Compound & Space group & Case & Functional & Remark & Result & lab value \\
\hline
WTiSe$_3$Te & - & sheet, -0.75% biaxial strain in its plane & DFT (PBEsol) & - & DOS within ~0.2 eV of E$_F$ 0.565 states/eV per atom & - \\
Hf3V2N5 & Immm & - & DFT (PBEsol) & - & DOS within ~0.2 eV of E$_F$ 0.536 states/eV per atom; spin polarization P close to the Fermi level 30.60 %; largest on-site spin moment 1.117 μ_B & - \\
nickel & Fm$\bar{3}$m & - & EAM (force field) & - & bulk modulus K 180 GPa & bulk modulus 190 GPa (polycrystal, 300 K) \\
Ba$_2$ZrPbO$_6$ & P4/mmm & -0.5% biaxial strain in the (110) plane & PET-OMat-S (machine-learned potential) & - & volume per atom 15.7 Å^3/atom & - \\
TiSi$_2$O$_6$ & C222 & -2% uniaxial strain along [100] & PET-OMat-S+D3(BJ) (machine-learned potential) & - & E$_{strain}$ 1.918 meV/atom; uniaxial tensile stress (negative in compression) -1.832 GPa & - \\
cubic Ba$_2$BiTaO$_6$ & Fm$\bar{3}$m & +2% uniaxial strain along [111] & DFT (PBEsol) & - & volume per atom 15.8 Å^3/atom & - \\
rock salt indium nitride & - & - & DFT-LDA & - & bulk modulus K 189 GPa & bulk modulus 170 GPa \\
YAl$_5$N$_6$ & P3m1 & +3% biaxial strain in the (11-20) plane & DFT (PBE) & - & m$_h$* (harmonic average over directions) 1.045 m_e; E$_{strain}$ 22.30 meV/atom; average in-plane stress (tensile positive) 10.00 GPa & - \\
TaNbP$_2$ & Cm & - & DFT (PBE) & - & DOS within ~0.2 eV of E$_F$ 0.180 states/eV per atom & - \\
Ti5C2N3 & I4/mmm & +3% uniaxial strain along [001], other dimensions held & DFT (PBE) & - & DOS within ~0.2 eV of E$_F$ 0.369 states/eV per atom; E$_{strain}$ 13.38 meV/atom; uniaxial tensile stress (negative in compression) 13.94 GPa & - \\
tetragonal ordered PbS0.2Se0.2Te0.6 & I4mm & - & HSE06 hybrid DFT & - & calculated minimum direct energy gap 0.912 eV & - \\
Co2Cu & P-3m1 & - & PET-OMat-S (machine-learned potential) & - & bulk modulus K 175 GPa & - \\
Cd$_3$ZnSe$_4$ & P$\bar{4}$3m & - & DFT (PBE) & doubtful & average high-frequency dielectric constant 8.994; polarization-averaged long-wavelength refractive index 2.999 & - \\
Pb$_2$RuNbO$_6$ & P4/mmm & - & MACE-MPA-0 (machine-learned potential) & - & volume per atom 13.5 Å^3/atom & - \\
Cd$_6$Se$_5$Te & P3m1 & - & PBE0 & - & calculated minimum direct energy gap 1.551 eV & - \\
titanium dioxide & P4$_2$/nmc & - & PBEsol+U & - & effective mass of electrons 0.85 m_e & TiO2 (anatase, I41/amd): electron mass 1 m_e (approximate) \\